[DFT-r2SCAN] Hf2ScN3 [C2/m]: bulk elastic modulus = 258 GPa
[HSE06+D3] defect chalcopyrite Al2CdTe4: V/N = 31 Å^3/atom
[r²SCAN+rVV10] Pb3O2Se [Cmcm], (130) surface: E_surf = 0.3 J m⁻²
[DFT-r2SCAN] InBa2O3Cl [P4/nmm]: net magnetic moment μ = 0.0 μB per atom
[r²SCAN+U] ZnFe2V3O11 [P-1]: net magnetic moment μ = 0.0 μB per atom
[Boltzmann equation in r²SCAN] In2O3 [Pbcn]: wave-like tunneling fraction of the lattice thermal conductivity at 300 K from the Boltzmann transport equation with r2SCAN = 4.00 %, anisotropy factor κ_lat(max)/κ_lat(min) at T = 300 K from the BTE with the r2SCAN meta-GGA = 1.02, smallest principal value of the lattice thermal conductivity tensor at 300 K from the Boltzmann transport equation with r²SCAN = 11.72 W/(m K), mean relative spectral width of the phonon modes at 300 K from Boltzmann transport theory at the r²SCAN level = 1.90 %, r2SCAN BTE lattice thermal conductivity at 300 K, averaged over x, y and z = 11.83 W/(m K), direction-averaged κL (r2SCAN, 300 K, 20 nm grains) = 3.83 W/(m K); vs expt.: In2O3 (Ia-3): thermal conductivity = 10 W/(m K) (ceramic, 298 K, approximate value)
[r²SCAN+rVV10] Ag2In2SeS3 [C2]: V/N = 25 Å^3/atom
[r²SCAN+U] VO2(M1) [P21/c]: formation enthalpy = -2.5 eV atom⁻¹; vs expt.: formation enthalpy = -715.94 kJ/mol (298 K)
[DFT-r2SCAN] Zr4LaS8 [R-3m]: V/N = 24 Å^3/atom
[r²SCAN+rVV10] Ag2CsTe3 [P21/m]: V/N = 34 Å^3/atom
[DFT-r2SCAN] Ni9SiSb2 [R-3m]: calculated density = 9.31 g/cc, E_hull (compound itself excluded from the hull) = 73 meV/atom, atomization energy per atom = 4.46 eV atom⁻¹, total DOS at the Fermi energy = 0.50 per eV per atom
[DFT-r2SCAN] Mg2Ge2As3P [C2] (remark: without LO-TO splitting): highest-frequency Γ mode without LO–TO splitting = 363 cm⁻¹
[strained cells' levels (r²SCAN, without spin-orbit coupling)] sulvanite-type VCu3Te4: conduction-band deformation potential = 1.2 eV
[AMSET without the carriers' screening of phonons (r²SCAN's bands fitted to HSE06's, with spin-orbit coupling)] MgCdTe2 [P-4m2]: μe (AMSET, 600 K) = 111 cm2/V·s, peak n-type thermoelectric power factor S²σ at 600 K from AMSET = 3.9 μW/(cm K²), AMSET-predicted Seebeck coefficient α at 600 K for 10¹⁹ cm⁻³ electron doping = -168 μV/K, peak n-type ZT at 600 K with an assumed lattice thermal conductivity = 0.20, AMSET-calculated n-type mobility at 600 K along the axis with the second-highest mobility = 115 cm2/V·s, inverse electron lifetime due to polar phonons in the impurity-free crystal at 600 K = 89.5 per ps
[r²SCAN, with a core hole] lithium niobite (NbLiO2), element: Nb: average Nb 3d5/2 binding energy (core-hole method) = 204.59 eV, maximum Nb 3d5/2 BE difference between sites = 0.00 eV
[DFT-r2SCAN] ReY2O5 [P4/n]: net magnetic moment μ = 0.0 μB per atom
[r²SCAN+U] VLi5Si2O8 [P21] (remark: the magnetic order is undecided): net magnetic moment μ = 0.1 μB per atom
[the Boltzmann equation for a metal (on r²SCAN's electron-phonon coupling, with PBEsol's spin-orbit correction)] D03 WTa3: electron λ_mfp (300 K, r2SCAN, any SOC correction applied) = 5.2 nm, ρph(300 K) = 10.91 μΩ cm, line resistivity at 8 nm linewidth and 300 K (square cross-section, r2SCAN with any spin-orbit coupling correction) = 17.2 μΩ cm, Drude relaxation time at 300 K (r2SCAN, with any spin-orbit correction) = 6.7 fs, resistivity along the most resistive direction divided by that along the least resistive (r²SCAN, any spin-orbit correction included) = 1.00, r2SCAN electron-phonon resistivity at 300 K in the lowest-resistivity direction, including any SOC correction = 10.91 μΩ cm
[a learned potential, at 300 K with vibrations, on a structure that the potential relaxed and DFT didn't] YAlO3 [Pnma]: MLIP atomic volume at 300 K with phonon contributions = 10.18 Å^3/atom; vs expt.: YAlO3 (P63/mmc): volume = 12.34 Å³/atom (diffraction)
[DFT-r2SCAN] Si7C [P-43m], (100) slab: E_surf = 1.3 J m⁻²
[r²SCAN, with independent particles] IrZrPr [Pnma]: imaginary part of the film's refractive index at 193 nm = 2.30, refractive index n of the film at 193 nm = 1.11, thickness needed to block 193 nm light to OD 3 = 49 nm
[DFT-r2SCAN] CrGeO4 [I41md]: bulk elastic modulus = 258 GPa
[DFT-r2SCAN] RuLaSi3 [I4mm]: calculated band-gap energy = 0.0 eV; vs expt.: band gap = 0 eV (a metal, no gap)
[r²SCAN+rVV10] Pr4Te3Se [R-3m] (remark: 4f levels left out): calculated band-gap energy = 0.0 eV